| formula | symmetry | case | method | result | expt. |
|---|---|---|---|---|---|
| Na2LiScBi2 | P-4m2 | - | r2SCAN+rVV10 | volume per atom 29 Å^3/atom | - |
| CsNaNpS3 | Cmcm | - | r²SCAN | density 4.61 g/cm3; cohesion energy 4.13 eV atom⁻¹ | - |
| NiPd2H2 | I4/mmm | - | a learned potential, on a structure that the potential relaxed and DFT didn't | V_MLIP (MLIP-relaxed geometry, not DFT-relaxed) 9.30 Å^3/atom; MLFF formation energy E_form of the MLFF-optimised structure without DFT re-optimisation 0.038 eV atom⁻¹; ΔE_MLIP vs. competing phases (MLIP-relaxed, not DFT-relaxed) 99 meV per atom | - |
| TlAtF6 | P3m1 | - | r²SCAN | total magnetic moment per atom 0.0 μB per atom | - |
| Li2EuGeS4 | I-42m | - | r²SCAN | G 27 GPa; Young's modulus 67 GPa | - |
| gamma-MnO2 | C2/m | - | r2SCAN+U | volume per atom 10 Å^3/atom | volume = 9.73 Å³/atom (diffraction) |
| Os2IrAl5 | P4/mmm | spin-paired calculation | r²SCAN | volume per atom 14 Å^3/atom | - |
| Ag3SBr | Pm-3m | - | HSE | calculated smallest direct gap 2.87 eV | - |
| SrMgZnN2 | Pnma | - | HSEsol | total magnetic moment per atom 0.0 μB per atom | - |
| Rb2TlAuS2 | C2/c | - | GGA-PBEsol | average sound velocity v_m 0.88 km s⁻¹; maximum sound velocity over all directions 2.62 km s⁻¹; slowest speed of sound in any crystal direction 0.44 km s⁻¹; acoustic impedance Z (polycrystal) 10.8 MRayl; κ_min (Cahill, 300 K) 0.19 W/m·K | - |
| CdCrO3(SO4) | P21 | - | r²SCAN | G 11.8 GPa; Young's modulus 30 GPa | - |
| AlMoCl6 | P-31m | - | r2SCAN+rVV10 | enthalpy of formation -1.6 eV atom⁻¹ | - |
| AlCrO3 | R3c | double counting: following, kelvin: 600 | PBEsol+DMFT at 600 K, paramagnetic | DMFT band gap in the paramagnetic phase 3.2 eV; largest long-time local moment (z component, paramagnetic DMFT) 2.9 μ_B; maximum instantaneous local moment along a single axis (DMFT) 3.08 μ_B | - |
| Co2PdPt2 | I4mm | - | r²SCAN | total magnetic moment per atom 1.0 μB per atom | - |
| Cs2KP | F-43m | - | HSE | calculated smallest direct gap 2.07 eV | - |
| LaLu3IrAu3 | Pm | - | r²SCAN | volume per atom 23 Å^3/atom | - |
| LaO2 | Fm-3m | - | GGA-PBE | total magnetic moment per atom 0.3 μB per atom | - |
| Li2BaPb | Fm-3m | - | r²SCAN | volume per atom 27 Å^3/atom | - |
| zircon-type TiSiO4 | - | spin-paired calculation | GGA-PBE | calculated smallest direct gap 2.72 eV | - |
| KMgAs | P4/nmm | - | r²SCAN | enthalpy of formation -0.8 eV atom⁻¹ | - |
| RbLiSb2O6 | P-1 | - | r2SCAN+rVV10 | calculated VBM–CBM gap 3.4 eV | - |
| Sc4ZrAlSi4 | Amm2 | - | GGA-PBE | enthalpy of formation -0.8 eV atom⁻¹ | - |
| HfMn6Sn4As2 | P6/mmm | - | r²SCAN | largest site-resolved magnetic moment 3.63 μ_B; volume magnetization μ_0M 0.00 T; magnitude of the spin polarization at the Fermi level 0.0 %; FM stabilisation energy against the most favourable competing order -44 meV per magnetic atom | - |
| Fe2OCl4 | C2/m | - | r2SCAN+rVV10 | enthalpy of formation -1.2 eV atom⁻¹ | - |